Simulation summary

We ran r²SCAN on a neutral N-site vacancy in Th2MgZnAs2N2 (P-4m2, #115) and found that its change of the net moment by a vacancy is 0.00 μB.
We ran r2SCAN+rVV10 on chalcopyrite CuBTe2 and found that its density is 6.40 g/cm³, its energy above competing phases is 138 meV/atom and its cohesive energy is 3.76 eV/atom.
When BaSb2O6 (P-31m, #162) is calculated with r²SCAN, the shear modulus is 44 GPa and the Young's modulus is 114 GPa.
When Th3Ir4Si4 (Immm) is calculated with r²SCAN, the shear modulus is 68 GPa and the Young's modulus is 182 GPa.
We ran r²SCAN on the (0001) surface of Ba3(BO3)P (P63/mmc, #194) (remark: may be polar) and found that its surface energy is 0.67 J/m².
We ran r2SCAN+rVV10 on the (0001) surface of Na5Bi6Te12 (R-3m, #166) and found that its work function is 5.80 eV.
When Sb(BF4)F4 (Cmcm) is calculated with rev-vdW-DF2, the formation energy is -2.44 eV per atom.
When HgZn3Si4As8 (P2221, #17) is calculated with r²SCAN, the binding energy of a hydrogen-like donor is 5.7 meV, the orbital radius of a hydrogen-like donor is 88.4 Å and the static permittivity that screens a point charge is 14.2.
When the (10-10) surface of HfTa2ZnC2 (P63/mmc) is calculated with r²SCAN, the work function is 3.90 eV.
When YScAl (P63/mmc, #194) is calculated with r²SCAN, the volume is 24.1 Å³ per atom.
We ran r²SCAN on Mn2CoAu (P4/nmm) and found that its largest atomic moment is 3.72 μB, its magnetisation is 0.00 T, its size of the spin polarisation at Fermi level is 0.00 % and its lead of parallel spins over the best other order is -94 meV per magnetic atom.
We ran r²SCAN on BaAc3Cu2N4 (Amm2, #38) (face: (1 0 0)) and found that its surface energy of the lowest termination of (100) is 0.50 J/m² and its work function of the lowest termination of (100) is 1.54 eV.
We ran r²SCAN on tetragonal boropollucite CsSi2BO6 and found that its formation energy is -2.86 eV per atom.
When Ba2LaO3 (Immm) is calculated with r²SCAN, the magnetic moment is 0.00 μB per atom.
We ran r²SCAN on LiPr2Ni2 (P4/mbm, #127) and found that its formation energy is -0.14 eV per atom.
We ran HSE on Ca7Ag24BeF48 (Cm, #8) and found that its theoretical least direct gap is 0.33 eV.
When GdAlO3 (Ia-3, #206) is calculated with an estimate of Ce³⁺'s light (PBEsol ΔSCF and a learned potential's force constants), the estimated Stokes shift of Ce³⁺ is 0.27 eV and the estimated width of each of Ce³⁺'s two emission bands at 300 K is 221 meV.
When Mg2HgSe3 (Cc, #9) is calculated with r2SCAN+rVV10, the shear modulus is 15 GPa and the Young's modulus is 42 GPa.
When B1 MgS is calculated with TDDFT on the F centre (PBE0, in an embedded cluster), the mean energy of the F centre's absorption band by TDDFT is 3.28 eV, the photon energy of the lowest part of the F centre's band by TDDFT is 3.28 eV and the splitting of the F centre's band by TDDFT is 0.00 eV.
We ran r²SCAN on TiV2Tc2Co (Cmmm, #65) and found that its bulk modulus is 226 GPa.
When La32RuSb23 (I-4, #82) is calculated with GGA-PBEsol, the formation energy is -1.10 eV per atom.
We ran r²SCAN on H at an interstitial site in orthorhombic ZnSnN2 (Pna21, #33) (remark: in a cell of 16 atoms) and found that its volume that one added H atom takes up is 10.9 Å³.
When U2Pt2Sn (P42/mnm, #136) is calculated with r²SCAN (remark: the magnetic order is undecided), the magnetic moment is 0.02 μB per atom.
We ran r2SCAN+rVV10 on LiSrAs (P63/mmc, #194) and found that its volume is 23.5 Å³ per atom. As measured, LiSrAs (Pnma) has a volume of 23.13 Å³/atom (295 K, diffraction).
When the (201) surface of BaO3 (P-421m, #113) is calculated with r2SCAN+rVV10 (remark: may be polar), the surface energy is 0.85 J/m².
When Bi12HfO20 (P1, #1) is calculated with r²SCAN, the density is 9.07 g/cm³, the energy above competing phases is 58 meV/atom and the cohesive energy is 4.20 eV/atom.
When Ta2Mo2O11 (R-3m, #166) is calculated with r²SCAN, the density is 5.13 g/cm³, the energy above competing phases is -4 meV/atom and the cohesive energy is 6.45 eV/atom.
We ran HSE on Rb2Ge2SiO7 (P21, #4) and found that its theoretical band gap is 4.95 eV.
When CsRbCa2HfNb2O10 (P21, #4) is calculated with r²SCAN, the magnetic moment is 0.00 μB per atom.
We ran r²SCAN on ordered In0.5Al0.5F2 (I4/mcm, #140) and found that its volume is 13.7 Å³ per atom.
When LaPt3Ga2 (P6/mmm, #191) is calculated with r²SCAN, the density is 13.06 g/cm³, the energy above competing phases is -7 meV/atom, the cohesive energy is 5.45 eV/atom and the states at Fermi level is 0.31 per eV per atom.
We ran r²SCAN on H at an interstitial site in FeCo4Al (C2/m, #12) and found that its change of the cell's net moment with one H atom added is -0.65 μB and its net moment lost on adding one H atom is 0.65 μB.